Simulation summary

Hf<sub>4</sub>SiCN<sub>2</sub> (space group C2/m), neutral Si-on-N antisite defect, 24-atom cell, μ<sub>i</sub> = μ<sub>i</sub>(pure element) by PET-OMAD-S (machine-learned potential) → formation enthalpy 3.33 eV
aluminum indium gallium antimonide Al<sub>2</sub>InGa<sub>3</sub>Sb<sub>6</sub> (space group Cm), (0 1 0) face, t<sub>film</sub> = 19.7 Å by HSE03 → ionization potential (IP) 4.86 eV
HfTiS6, sheet by HSE (remark: doubtful) → EA 4.57 eV
Ge<sub>2</sub>SiN<sub>4</sub> (space group R3m), C atom occupying a N lattice site (site 4 of 4), C doping level: 6.25% by GGA-PBEsol (remark: doubtful) → M<sub>tot</sub> per cell 0.374 μ_B, largest atomic spin magnetic moment 0.110 μ_B
ZrSiC2 (space group R3m), (11-20) surface, 9.9 Å film by LDA → EA 3.14 eV
intermetallic RuIr (11-20) (space group R-3m), t<sub>film</sub> = 5.4 Å by GGA-PBE → E<sub>vac</sub> − E<sub>F</sub> 4.82 eV
BiSbTe<sub>3</sub> (space group P2<sub>1</sub>/m), two-dimensional (2D) nanosheet, 2-layer stack by PBE+D3(BJ) → EA 4.32 eV
TaNI (space group P3m1), sheet, 1 layer by GGA-PBEsol → density of states within about 0.2 eV of the Fermi energy 0.572 states/eV per atom
copper silver sulfide (AgCuS) (space group Cmcm) by HSEsol → computed largest eigenvalue gap in the neighborhood of the Fermi level 1.064 eV, computed highest occupied to lowest unoccupied eigenvalue gap 1.064 eV; vs experiment: AgCuS (room-temperature orthorhombic (beta), Cmc21): band gap = 0.9 eV (optical diffuse reflectance)
PbGeBi2Te5 (space group P1) by PET-OMAD-S (machine-learned potential) → incompressibility 29 GPa
ordered AlTe<sub>0.5</sub>Se<sub>0.5</sub> (space group R3m), two-dimensional (2D) nanosheet, 2-layer stack by PET-OMat-S+D3(BJ) (machine-learned potential) → energy of cleavage 0.28 J/m^2
ordered Ga<sub>0.25</sub>Al<sub>0.75</sub>As (space group Pm) by PBE+D3(BJ) → computed largest eigenvalue gap in the neighborhood of the Fermi level 1.190 eV, computed highest occupied to lowest unoccupied eigenvalue gap 1.190 eV; vs experiment: Ga0.25Al0.75As (alloy, F-43m): band gap = 2.0 eV (300 K, indirect, Schottky barrier photoresponse)
tin silicide Sn<sub>5</sub>Si<sub>7</sub> (space group P1), neutral Si vacancy (site 5 of 7), 24-atom host supercell by GGA-PBEsol → computed highest occupied to lowest unoccupied eigenvalue gap 0.000 eV
B<sub>2</sub>NP (space group P3m1) by GGA-PBE → electron effective mass m* 0.42 m₀
GeSi<sub>2</sub> (space group Cm), Mg atom occupying a Si lattice site (site 3 of 8), Mg doping level: 12.5% by GGA-PBE → cell parameter a 21.08 Å, lattice constant b 3.869 Å, unit cell dimension c 6.630 Å, mean distance between the dopant and its 4 nearest neighbours 2.654 Å, atomic volume change ΔΩ/Ω<sub>0</sub> 4.740 %
TaNbC2 (space group R-3m) by GGA-PBE → density of states within about 0.2 eV of the Fermi energy 0.331 states/eV per atom, Fermi velocity averaged over the Fermi surface 7.387 10⁵ m/s
TlGaSe2 (space group I4/mcm), (100) surface, 3.9 Å film by LDA → EA 4.80 eV
ordered W<sub>0.5</sub>Mo<sub>0.5</sub>Se<sub>2</sub> (space group Pm) by PBE+D3(BJ) → volume per atom 19.8 A^3/atom
PtPBr (space group P3m1), two-dimensional (2D) nanosheet, 3-layer stack by PBE+D3(BJ) → computed energy gap 0.55 eV
Sn3SSe5 (space group P31m), sheet, 1 layer by r2SCAN+D3(BJ) (remark: doubtful) → EA 5.23 eV
titanium zirconium niobium oxide Ti<sub>2</sub>ZrNbO<sub>8</sub> (space group C222) by SevenNet-l3i5 (machine-learned potential) → Hill shear modulus 31.33 GPa, modulus of elasticity (Hill average) 88.31 GPa, highest zone-center phonon frequency of the computed cell 740.5 cm-1, ν<sub>H</sub> 0.409, longitudinal sound velocity v<sub>l</sub> (polycrystalline) 6.875 km s⁻¹, speed of sound (shear waves, polycrystal) 2.693 km s⁻¹
lanthanum yttrium oxide La<sub>5</sub>YO<sub>9</sub> (space group P3m1), Zr atom occupying a La lattice site (site 4 of 5), sublattice concentration 1/15 by GGA-PBE (remark: doubtful: the moment doesn't fit the electron count, so bands are partly filled on this k-mesh) → M<sub>tot</sub> per cell 0.750 μ_B, largest atomic spin magnetic moment 0.059 μ_B
NaYAsBr (11-20) (space group R3m), t<sub>film</sub> = 8.2 Å by HSE06@PBE → EA 2.28 eV
BiSbSe<sub>3</sub>, neutral Sb vacancy in a sheet, 35-atom host supercell by GGA-PBEsol → computed largest eigenvalue gap in the neighborhood of the Fermi level 0.815 eV, computed highest occupied to lowest unoccupied eigenvalue gap 0.000 eV